palmierite-type Sr3P2O8, +1.6% equibiaxial strain in (0001), other strain components zero by DFT-PBE -> calculated direct band gap 5.474 eV
GeSb2Se2Te2, 2D sheet by HSE06@PBE -> calculated direct band gap 1.076 eV
petedunnite (CaZnSi2O6) (space group No. 15) by DFT-PBEsol -> calculated direct band gap 4.239 eV
YScO3 (space group R3c), on the lattice of YLuO3 by DFT-r2SCAN -> calculated direct band gap 4.952 eV
PbTe2O5 (space group P21/c) by DFT-PBEsol -> calculated direct band gap 2.620 eV
monoclinic Ga3AlN4 (space group No. 8), uniaxial [001] strain of +3% by HSE06@PBE -> calculated direct band gap 3.530 eV; vs measured: Ga3AlN4 (alloy, P63mc): band gap = 3.95 eV (film, 106 nm, 300 K, spectroscopic ellipsometry)
WMoO4, 2D sheet by HSE06@PBE -> calculated direct band gap 2.562 eV
HfTiS4 (space group P-4m2) by AM05 -> calculated direct band gap 0.304 eV
Y4AsO4Cl (space group P2/m), +0.5% uniaxial strain along [010] by DFT (LDA) -> calculated direct band gap 1.266 eV
rhombohedral Cs2LiGaCl6 (space group No. 166), lattice parameters set to Cs2LiScCl6 values by DFT-HSE06 -> calculated direct band gap 4.579 eV
rock-salt SrS (space group No. 225), under 3 GPa by TPSS -> calculated direct band gap 2.981 eV; vs measured: SrS (NaCl structure, Fm-3m) at ambient pressure: smallest direct gap = 4.83 eV (2 K, at X)
Na2Bi2S3Se (space group Imm2), +1.6% uniaxial strain along [001], other dimensions held by mBJ (remark: doubtful: the k-points may have missed a band edge, or a crossing of bands) -> calculated direct band gap 1.243 eV
cubic CsCaHfNbO6 (space group No. 216) by GW (G0W0 from PBE) -> calculated direct band gap 3.803 eV
cubic PbCl2 (space group No. 225), under uniaxial strain of +3% in the [110] direction, other dimensions fixed by GW (G0W0 from PBEsol) -> calculated direct band gap 4.855 eV; vs measured: unstrained PbCl2 (orthorhombic, Pnma): band gap = 4.88 eV (298 K)
orthorhombic CaF2 (space group No. 26) by HSE06@PBE -> calculated direct band gap 8.976 eV; vs measured: CaF2 (fluorite, Fm-3m): smallest direct gap = 11.7 eV (single crystal, Γ15-Γ1 interband transition, above exciton peak, reflection spectra)
tetragonal Pb3Ti2O7 (space group No. 139), lattice parameters set to Pb3Zr2O7 values by DFT-PBEsol -> calculated direct band gap 1.800 eV
wurtzite MgTe by DFT-PBE -> calculated direct band gap 2.365 eV; vs measured: band gap = 3.49 eV (β, wurtzite, direct)
antifluorite Na2Se, +2% equibiaxial strain in (110), other strain components zero by DFT-PBEsol -> calculated direct band gap 1.868 eV
rock-salt AgCl by DFT-PBE -> calculated direct band gap 2.900 eV; vs measured: smallest direct gap = 5.15 eV
orthorhombic ScGe2TaO6 (space group No. 25) by DFT-PBEsol -> calculated direct band gap 2.907 eV
ferroelectric LiNbO3 (space group No. 161), initial space group R3c by HSE06@PBE -> calculated direct band gap 5.484 eV; vs measured: smallest direct gap = 4.0 eV (single crystal, 298 K, direct transition)
hexagonal MoSSe (space group No. 187), uniaxial [1-100] strain of -0.8% by GFN1-xTB (tight binding) (remark: doubtful: it relaxed to a cell whose proportions differ from the given one's by over 8%) -> calculated direct band gap 0.598 eV
rhombohedral Pb3HgSe4 (space group No. 166) by DFT-HSE06 -> calculated direct band gap 0.869 eV
trigonal Mg4CdZnO6 (space group No. 164) by DFT-PBE -> calculated direct band gap 2.277 eV
triclinic Al6As5Sb (space group No. 1), lattice parameters set to Ga6As5Sb values by HSEsol -> calculated direct band gap 1.832 eV
tetragonal SnZrO3 (space group No. 99) by HSE06@PBE -> calculated direct band gap 3.021 eV
cubic Sr2CaWO6 (space group No. 225) by HSE06@PBE -> calculated direct band gap 4.683 eV; vs measured: Sr2CaWO6 (P21/c): optical gap = 3.6 eV (at room temperature, from the onset of optical absorption)
stishovite (SiO2) (space group No. 136) by DFT-PBE -> calculated direct band gap 5.416 eV; vs measured: optical gap = 8.75 eV (single crystal, 290 K, optical absorption threshold)
cubic HfOS (space group No. 198) by DFT-PBEsol -> calculated direct band gap 3.475 eV
w-BN (space group P63mc), +3% biaxial strain in the (0001) plane, other dimensions held by PBE0@PBE -> calculated direct band gap 10.15 eV; vs measured: BN (hexagonal (h-BN), P63/mmc): smallest direct gap = 6.4 eV (film, 300 K, photocurrent spectroscopy)
trigonal HfZrSnO6 (space group No. 156), under 2.5 GPa by HSE06@PBE -> calculated direct band gap 4.658 eV
cubic Pb2SnTiO6 (space group No. 225) by PBE+U -> calculated direct band gap 2.517 eV